[HSE12s] Ta₂Zr₂SiGe (Cmcm): theoretical band gap = 0.0 eV
[DD-RSH-CAM] Mg2ZnO3 (Immm): theoretical band gap = 6.4 eV
[QSGW] rhombohedral LaAlO3 (R-3c): theoretical band gap = 6.4 eV; vs experiment: band gap = 5.6 eV (single crystal, optical measurement)
[GFN1-xTB (tight binding)] zinc-blende SiGe, uniaxially strained by +2.25% along [110], zero transverse strain: theoretical band gap = 0.3 eV; vs experiment: Si0.5Ge0.5 (alloy, amorphous): optical gap = 1.45 eV (film, hydrogenated a-Si,Ge:H, about 50 at.% Ge, glow discharge, Tauc plot)
[mBEEF] V3Cr5 (P4/mmm): theoretical band gap = 0.0 eV
[r²SCAN] InCu₄Ca (F4̄3m), +1.5% uniaxial strain parallel to [001]: theoretical band gap = 0.0 eV
[r²SCAN] Ta₄Ti₂ZrHfGe₄ (Amm2), at 16 gigapascals: theoretical band gap = 0.0 eV
[r²SCAN] Ta2MoCO2 (Pm), on the lattice of Ta2MoCN2: theoretical band gap = 0.0 eV
[HSE06] PbSn₂GeSe₂Te₂ (Pm): theoretical band gap = 0.6 eV
[PBEsol] Mn₄ZnS₂Te₃ (R3m): theoretical band gap = 0.0 eV
[r²SCAN] NiInSb (F4̄3m): theoretical band gap = 0.0 eV
[LDA] Sb₂Sc₂SeS₃Te₂ (Cm): theoretical band gap = 0.6 eV
[WC] KRb3Pt2H4 (P-4m2), -1.6% uniaxial strain along [100]: theoretical band gap = 1.8 eV
[OFR2] GaCuNi₂ (P4/mmm), +4.5% shear, axes [110] and [001]: theoretical band gap = 0.0 eV
[MS-B86bl] InSbSe₂ (P4/mmm): theoretical band gap = 0.0 eV
[r²SCAN] AlB₃SbAs₃ (Pm): theoretical band gap = 0.7 eV